Formula, Space group, Case, Theory, Calculated smallest direct gap [eV], experiment
InNaO2, P63/mmc, -, DFT-PBEsol, 1.934, InNaO2 (R-3m): band gap 3.9 eV (powder)
rhombohedral AlLaO3, -, "[1-100] axis strained by +2.4%, remaining dimensions unchanged", DFT-PBEsol, 3.770, "unstrained AlLaO3 (R-3c): band gap 5.6 eV (single crystal, optical measurement)"
AgMg2GaS4, I-42m, on the lattice of AgCd2GaS4, DD-r2SCANH, 3.875, -
Al2As2In3P3, Imm2, -, DFT-r2SCAN, 1.266, -
AlLiS2, I-42d, -, DFT-PBEsol, 3.372, -
Al5N6Sc, P-4m2, ε_biax = -0.8% in the (110) plane, DFT-HSE06, 3.967, -
Al2Cu2S3Te, C2, ε_biax = +1.5% in the (100) plane, DSH, 2.881, -
Li2CdSnS4, I-42m, +3% biaxial strain in the (001) plane, RS-DDH, 3.156, "unstrained Li2CdSnS4 (orthorhombic, Pmn21): band gap 3.26 eV"
IrSiTa, F-43m, "(001)-plane biaxial strain: -2.25%, cell clamped out of plane", DFT-r2SCAN, 1.586, -
BaS2, Immm, ε_biax = +2.4% in the (010) plane, DFT-r2SCAN, 1.614, -
CaClI3Rb2, Immm, -, DFT-HSE06, 4.883, -
SrCaNI, P-3m1, -0.5% biaxial strain in the (0001) plane, WC, 2.057, -
Ca3O4Zn, Cmmm, -, DFT-HSE06, 4.675, -
CuGaC4N4, P-43m, +1.5% uniaxial strain along [111], DD-RSH-CAM, 7.458, -
Ca4Cl5Sb, Immm, -, evGW@r2SCAN, 3.537, -
MgInCl3, Pm-3m, -, DFT-HSE06, 4.387, -
Mg2Si, Fm-3m, -, r2SCAN0, 3.554, "smallest direct gap 2.27 eV (antifluorite, E0 transition at k = 0, tentative assignment, electroreflectance)"
BaO3P, Fm-3m, -, DFT-HSE06, 3.210, -
AgKO4Zn3, Cm, ε_biax = +2.4% in the (010) plane, WC, 0.184, -
AsGa3P2, P3m1, -, PBEsol+SOC, 1.097, -
ordered AlP0.5As0.5, C2/m, lattice fixed to that of Ga2PAs, DFT (LDA), 0.482, -
Al2MgO4 spinel, -, uniaxial strain ε = -0.8% along [110], DFT-HSE06, 7.232, -
Ga3NP2, I-4m2, uniaxial strain ε = -2% along [001], DFT-HSE06, 1.239, -
RbMg4PAs2, P4/mmm, on the lattice of CsMg4PAs2, DFT-r2SCAN, 1.908, -